DFT results

Au3Ni4In2 [No. 12], (001) biaxial strain, ε = -2%
functional: r2SCAN
density of states within about 0.2 eV of the Fermi level: 0.429 states/eV per atom
energy relative to the unstrained cell: 8.820 meV/atom
mean in-plane stress, positive in tension: -4.874 GPa

beta-cesium lead tribromide, [001] axis strained by -3%, remaining dimensions unchanged
functional: TASK
computed smallest direct gap: 3.144 eV

C6H22Br4N2Sn [No. 2], under 4 GPa pressure
functional: rVV10
lowest optical phonon at the zone centre (negative if imaginary): 42.18 cm⁻¹

NbCuCo [No. 194]
functional: r²SCAN+rVV10
volume: 13 Å³ per atom

Pb2Mg5S4Se3 [No. 160]
functional: HSE06
computed band gap: 1.4 eV

Cd5ZnSe3Te3 [No. 156]
functional: PBEsol
remark: doubtful: the gap is so narrow that the bands may be inverted
hole mass (harmonic mean over directions): 0.132 m_e

RhPt2NiAl4 [No. 65]
functional: r2SCAN
density of states within about 0.2 eV of the Fermi level: 0.368 states/eV per atom

NaMnAsO4 [No. 82]
functional: PBEsol
bulk modulus: 36 GPa

FeNi2 [Pnma]
functional: r2SCAN
magnetic moment: 1.4 μB per atom
lab value: FeNi2 (alloy, Fm-3m): saturation moment per atom = 1.444 μB (2 K, SQUID)

TiSiC2 [No. 160], ordered R3m structure with 38% unlike-atom pairs
functional: r2SCAN
volume: 12 Å³ per atom

Pd6AgAl2 [No. 69], lattice fixed to that of Pd6CuAl2
functional: r²SCAN+rVV10
density of states within about 0.2 eV of the Fermi level: 0.315 states/eV per atom

C [R-3m], -1% uniaxial strain along [0001]
functional: rVV10
volume: 9 Å³ per atom
lab value: unstrained C (Fd-3m): volume = 5.67 Å³/atom (283 K, diffraction)